Simulation summary

MnPtCuAl (F-43m, #216) was studied in r2SCAN, where its average volume per atom equals 13.9 A^3/atom.

Ba5SrO6 (C2/m, #12) was studied in HSE06, where its average volume per atom equals 20.5 A^3/atom.

VNb2TaO8 (Imm2, #44) was studied in r2SCAN (remark: not the ground state), where its average volume per atom equals 11.5 A^3/atom.

Within PET-OMat-S (machine-learned potential), Cu2CoSiO5 (C2/m, #12) is found to have an average volume per atom of 11.8 A^3/atom.

Within PBEsol, WC-type ZrSe (P-6m2) is found to have an average volume per atom of 19.4 A^3/atom.

Within SevenNet-0 (machine-learned potential), SiO2 (P1, #1) is found to have an average volume per atom of 17.5 A^3/atom. As measured, SiO2 (P1) has a volume of 14.74 Å³/atom (diffraction).

β-RbCrCl3 (C2/m) was studied in PET-OMat-S (machine-learned potential) (remark: not the ground state), where its average volume per atom equals 28.3 A^3/atom.

Within MACE-MPA-0 (machine-learned potential), Co6Al7Ga (Pm, #6) is found to have an average volume per atom of 12.9 A^3/atom.

ZrTiCo2Ni12 (I4/mmm, #139) was studied in r2SCAN, where its average volume per atom equals 11.4 A^3/atom.

Within PET-MAD-S 1.6 (machine-learned potential), LaYGe3 (Cmcm, #63) is found to have an average volume per atom of 23.4 A^3/atom.

PtPd3Te5Se3 (P1, #1) was studied in r2SCAN+D3(BJ), where its average volume per atom equals 22.7 A^3/atom.

Within PBEsol, Tl2HfBr2I4 (C2/m, #12) is found to have an average volume per atom of 35.9 A^3/atom.

LiSrAs (Pnma, #62) was studied in MACE-MPA-0 (machine-learned potential), where its average volume per atom equals 23.3 A^3/atom. Measurements on it find a volume of 23.13 Å³/atom (295 K, diffraction).

Within PBEsol, PtPd4AgAu3 (Imm2, #44) is found to have an average volume per atom of 15.6 A^3/atom.

Within HSE06, Zn4SiGeSe8 (I-4, #82) is found to have an average volume per atom of 23.8 A^3/atom.

NiAg5Au2In16 (I222, #23) was studied in HSE06, where its average volume per atom equals 22.1 A^3/atom.

Within PBEsol, Mn3FeB4 (Pm, #6) is found to have an average volume per atom of 8.0 A^3/atom.

SrYPb6 (Fm-3m, #225) was studied in PBEsol, where its average volume per atom equals 28.8 A^3/atom.

CoRh3Cu4Al8 (Imm2) was studied in PET-OMat-S (machine-learned potential), where its average volume per atom equals 13.3 A^3/atom.

Sr2Al3 (Cmcm, #63) was studied in r2SCAN, where its average volume per atom equals 29.7 A^3/atom.

Within r2SCAN, B8C4SeS3 (C2, #5) is found to have an average volume per atom of 9.1 A^3/atom.

Within PET-OMAD-S+D3(BJ) (machine-learned potential), CaMg2SbAs (P3m1, #156) is found to have an average volume per atom of 24.1 A^3/atom.

Within PBEsol, ScPdCu3Ni (R3m, #160) is found to have an average volume per atom of 13.0 A^3/atom.

Within HSE06, RbMgSb (P4/nmm) is found to have an average volume per atom of 34.2 A^3/atom.